First-principles data

Within r2SCAN+U, Co3AuO6 (space group P63/mmc) is found to have a magnetization M of 0.00 μB/atom. FeTa₂Te₆ (space group C2/m, monoclinic) was studied in r2SCAN+rVV10, where its ρ equals 8.07 g/cm^3, its formation energy with respect to competing phases equals 16 meV/atom, its cohesive energy of the solid equals 4.38 eV atom⁻¹ and its total DOS at the Fermi energy equals 0.26 per eV per atom. CsPbBi (space group C222₁, orthorhombic) was studied in DFT-HSE06, where its theoretical electronic band gap equals 1.30 eV. Within r2SCAN+rVV10, ErY₃Cu₄Ge₄ (space group P6₃mc, hexagonal) is found to have a heat of formation of -0.78 eV atom⁻¹. Within DFT-r2SCAN, NiCu6Sn (space group Pmma) is found to have an atomic volume of 13.1 Å3/atom. Bi3RhZrIr3O14 (space group R-3m) was studied in DFT-r2SCAN, where its modulus of rigidity equals 96 GPa and its E equals 251 GPa. Within DFT-r2SCAN, Y₉Sb₇O₂₄ (space group Cmm2, orthorhombic) is found to have an atomic volume of 15.4 Å3/atom. Ni₃GaAl (space group C2/m, monoclinic) was studied in DFT-r2SCAN, where its bulk modulus equals 186 GPa. Within DFT-r2SCAN, Sr₂AlRuO₆ (space group Fm3̄m, cubic) is found to have a theoretical electronic band gap of 0.60 eV. Al₂GeSb₂ (space group P3m1, trigonal) was studied in r2SCAN+rVV10, where its ρ equals 4.40 g/cm^3, its formation energy with respect to competing phases equals 30 meV/atom, its cohesive energy of the solid equals 3.59 eV atom⁻¹ and its total DOS at the Fermi energy equals 0.03 per eV per atom. ZrNb₅C₅ (space group C2/m, monoclinic) was studied in DFT-r2SCAN, where its modulus of rigidity equals 166 GPa and its E equals 409 GPa. Within DFT-r2SCAN, Heusler Cu₂ZrAl is found to have a theoretical electronic band gap of 0.00 eV. Y₃N (space group P3̄m1, trigonal) was studied in DFT-r2SCAN, where its magnetization M equals 0.00 μB/atom. Mn2Fe5GaN8 (space group I4/mmm) was studied in DFT-r2SCAN, where its atomic volume equals 9.4 Å3/atom. Within r2SCAN+DMFT at 600 K with a fixed double counting, VPdAu (space group Imm2, orthorhombic) (double counting: fixed, bands: r2scan, kelvin: 600) is found to have a percentage of magnetic-ion-derived states at the poorer edge of the DMFT gap E_g, reported as 0 if E_g is zero or set by a wide band of 0.00 %. CaMnBi₂ (space group P4/nmm, tetragonal) was studied in DFT-r2SCAN, where its maximum atomic magnetic moment μ_max equals 4.26 Bohr magnetons, its magnetization equals 0.00 T, its abs((N_↑ − N_↓)/(N_↑ + N_↓)) at E_F equals 0.00 % and its magnetic energy difference ΔE = E_other − E_FM (lowest-energy other order) equals -258 meV per magnetic atom. When it is measured, the ordered moment is 3.68 μB (single crystal, for Mn, 50 K, single-crystal neutron diffraction). spinel CdCr2S4 (space group Fd-3m) was studied in DFT-r2SCAN, where its bulk modulus equals 89 GPa. Within HSE06+D3, Cd₂SbAs (space group Pca2₁, orthorhombic) is found to have a heat of formation of -0.07 eV atom⁻¹. In₂W₂O₅ (space group P2₁/c, monoclinic) was studied in DFT-r2SCAN, where its atomic volume equals 14.8 Å3/atom. Within DFT-r2SCAN, Ba3Mn4Hg2As4 (space group I4/mmm) is found to have a bulk modulus of 43 GPa. V2OS3 (space group P-6m2) was studied in r2SCAN+rVV10, where its atomic volume equals 15.3 Å3/atom. Within DFT-r2SCAN, V₂FeIr (space group P4/mmm, tetragonal) is found to have an atomic volume of 13.1 Å3/atom. LiFeO2 (space group Pmmn) was studied in r2SCAN+U, where its ρ equals 4.35 g/cm^3 and its formation energy with respect to competing phases equals 22 meV/atom. Measurements on LiFeO2 (cubic, Fm-3m) find a density of 4.368 g/cm³ (single crystal). Within HSE06 without dispersion (on r2SCAN+rVV10's structures), 2H-NbS₂ (scheme: MBD-FI, parts: layers) is found to have a HSE06 exfoliation energy without dispersion correction of -2.6 meV Å⁻². Within DFT-r2SCAN, CoVMoN₄ (space group P4₁22, tetragonal) is found to have a theoretical electronic band gap of 0.12 eV. AgAu₂BiO (space group I4/mmm, tetragonal) was studied in r2SCAN+rVV10, where its magnetization M equals 0.00 μB/atom. Within diffusion Monte Carlo on cohesion (with LDA's fixed nodes), BeSiP2 (space group I-42d) is found to have a DMC atomization energy per atom of 4.14 eV atom⁻¹. Within DFT-r2SCAN, the (100) surface of Fe6SiB (space group P21/m) is found to have a γ_surf of 2.16 J/m². Within AFQMC on cohesion (with the RPA's size correction), ScBO₃ (space group Cmcm, orthorhombic) is found to have an E_coh (AFQMC) of 6.91 eV atom⁻¹ and a relative correlation contribution to the cohesive energy of 27 %. Within DFT-r2SCAN, BaCaPtAs₂ (space group Cmcm, orthorhombic) is found to have a ρ of 6.80 g/cm^3, a formation energy with respect to competing phases of 85 meV/atom, a cohesive energy of the solid of 4.24 eV atom⁻¹ and a total DOS at the Fermi energy of 0.39 per eV per atom. Within r2SCAN+rVV10, Cd₂Zn₅Fe₂S₁₀ (space group Pma2, orthorhombic) is found to have a theoretical electronic band gap of 0.49 eV. Within r2SCAN+U, Mn₂F₅ (space group Cmmm, orthorhombic) is found to have a heat of formation of -2.84 eV atom⁻¹.